DFT results

r2SCAN+rVV10 predicts that trigonal WHg$_{2}$P$_{2}$S$_{2}$ [P3m1] has a bulk modulus K of 42 GPa. r2SCAN+U predicts that rutile TiO2 [P42/mnm] has a bulk modulus K of 234 GPa. Experiment gives it a bulk modulus of 215.5 GPa (rutile, adiabatic, ultrasonic). r2SCAN gives cubic ScMgPtAu [F$\bar{4}$3m] a bulk modulus K of 122 GPa. PBE predicts that hexagonal Ti$_{5}$B$_{4}$S$_{3}$ [P$\bar{6}$m2] has a bulk modulus K of 187 GPa. PBE predicts that marcasite-type nickel diarsenide has a bulk modulus K of 114 GPa. r2SCAN predicts that Yb3BiN [Pm-3m] has a bulk modulus K of 68 GPa. PBE predicts that hexagonal VIr$_{3}$ [P6$_{3}$/mmc] has a bulk modulus K of 323 GPa. r2SCAN+rVV10 gives orthorhombic perovskite bismuth indate [Pna2$_{1}$] a bulk modulus K of 111 GPa. r2SCAN+rVV10 predicts that trigonal K$_{2}$Zr(PO$_{4}$)$_{2}$ [P$\bar{3}$] has a bulk modulus K of 45 GPa. r2SCAN+rVV10 gives HgCdSe2 [P212121] a bulk modulus K of 22 GPa. r2SCAN gives orthorhombic MgAgGa [Pnma] a bulk modulus K of 69 GPa. r2SCAN predicts that hexagonal YAuSn [P6$_{3}$mc] has a bulk modulus K of 86 GPa. PBE gives orthorhombic Zr$_{3}$V$_{5}$N$_{4}$ [Pmm2] a bulk modulus K of 212 GPa. r2SCAN gives NbPd2 [Immm] a bulk modulus K of 212 GPa. r2SCAN gives antiperovskite Cr$_{3}$GaN (spin-unpolarized) a bulk modulus K of 258 GPa. r2SCAN predicts that hexagonal MgCuAs [P$\bar{6}$2m] has a bulk modulus K of 89 GPa. r2SCAN+rVV10 gives 2H-tin disulfide [P$\bar{3}$m1] a bulk modulus K of 36 GPa. When it is measured, the bulk modulus is 27.9 GPa. r2SCAN gives tetragonal MgNiSi [P4$_{1}$22] (spin-unpolarized) a bulk modulus K of 127 GPa. r2SCAN predicts that tetragonal Fe$_{2}$Be$_{2}$Si [I4/mmm] (spin-unpolarized) has a bulk modulus K of 210 GPa. r2SCAN+rVV10 gives GdNiZnGa3 [Cmcm] a bulk modulus K of 100 GPa. r2SCAN gives orthorhombic LaGdPdTe$_{3}$ [Cmcm] a bulk modulus K of 57 GPa. r2SCAN predicts that marcasite-type iron diselenide [Pnnm] has a bulk modulus K of 125 GPa. In the lab, it shows a bulk modulus of 121.6 GPa (marcasite type (ferroselite), single crystal, 298 K, second-order Birch-Murnaghan fit to 46 GPa, X-ray diffraction under pressure). r2SCAN+rVV10 predicts that rhombohedral K$_{2}$Zr(BO$_{3}$)$_{2}$ [R$\bar{3}$m] has a bulk modulus K of 85 GPa. r2SCAN predicts that hexagonal LuAuSi [P$\bar{6}$m2] has a bulk modulus K of 91 GPa. r2SCAN gives w-boron nitride [P6$_{3}$mc] a bulk modulus K of 392 GPa. When it is measured, the bulk modulus is 375 GPa (wurtzite). r2SCAN predicts that CsRhBr3 [Pm-3m] has a bulk modulus K of 35 GPa. PBE predicts that rhombohedral RbSmO$_{2}$ [R$\bar{3}$m] has a bulk modulus K of 73 GPa. r2SCAN predicts that orthorhombic Na$_{2}$FeN$_{2}$ [Ibam] has a bulk modulus K of 66 GPa. PBE gives anti-CdI2-type dititanium oxide a bulk modulus K of 182 GPa. PBE predicts that tetragonal EuNi$_{2}$B$_{2}$C [I4/mmm] has a bulk modulus K of 159 GPa. r2SCAN+rVV10 predicts that trigonal magnesium bismuthide has a bulk modulus K of 42 GPa. In the lab, it shows a bulk modulus of 37 GPa (trigonal CaAl2Si2-type, 300 K, equation of state fit to powder XRD). r2SCAN gives RbSi2As2 [C2/m] a bulk modulus K of 41 GPa.